Computed values

We ran r²SCAN on ScGaNb2O8 in P-1 (+3% biaxial strain in the (010) plane) and found that its mean atomic volume is 11.5 Å^3/atom.

When WSeTe in C2/m (C2/m order with 55% unlike pairs) is calculated with r²SCAN+D3(BJ), the mean atomic volume is 23.2 Å^3/atom.

We ran PET-OMat-S (machine-learned potential) on ScHf2Fe9 in R-3m, rhombohedral (+1.5% isotropic strain within the (0001) plane) and found that its mean atomic volume is 13.8 Å^3/atom.

When WV2CrN4 in Cmmm, orthorhombic is calculated with N12, the mean atomic volume is 8.8 Å^3/atom.

When Au5NiAs in P4/mmm is calculated with PET-OMat-S (machine-learned potential), the mean atomic volume is 18.2 Å^3/atom.

Experiment gives NaNbO3 (Pbcm) a volume of 11.89 Å³/atom (diffraction). When sodium niobate in P4mm, tetragonal is calculated with GGA-PBEsol, the mean atomic volume is 12.4 Å^3/atom.

When AuMnZrS4 in Imma, orthorhombic is calculated with GGA-PBEsol, the mean atomic volume is 19.3 Å^3/atom.

When ZrRh4Ga3 in R-3m, rhombohedral (-1% isotropic strain within the (0001) plane) is calculated with r²SCAN, the mean atomic volume is 14.4 Å^3/atom.

When Y3Rh2Pt in P4/mmm, tetragonal is calculated with r²SCAN, the mean atomic volume is 20.3 Å^3/atom.

We ran HSE06 on RhPdIn2 in Fm-3m, cubic and found that its mean atomic volume is 16.9 Å^3/atom.

When TiIr (P4/mmm) is measured, the volume is 15.21 Å³/atom (diffraction). When TiIr in Pm-3m, cubic is calculated with r²SCAN, the mean atomic volume is 15.0 Å^3/atom.

When Y8Fe2InGa5 in I4/mmm, tetragonal is calculated with r²SCAN+rVV10, the mean atomic volume is 22.5 Å^3/atom.

We ran GGA-PBEsol on Ta5Nb3Mn4In4 in I4mm, tetragonal (under an applied pressure of 2.5 GPa) and found that its mean atomic volume is 16.4 Å^3/atom.

When PoSe3 in Im-3m (+1.5% biaxial strain in the (001) plane) is calculated with PET-MAD-S 1.6 (machine-learned potential), the mean atomic volume is 26.5 Å^3/atom.

We ran rVV10 on Nb2Sn2S7Se in P3m1 (at 1 GPa) and found that its mean atomic volume is 21.6 Å^3/atom.

We ran PET-OMat-S (machine-learned potential) on LiSr2AgP2 in P-6m2 and found that its mean atomic volume is 23.1 Å^3/atom.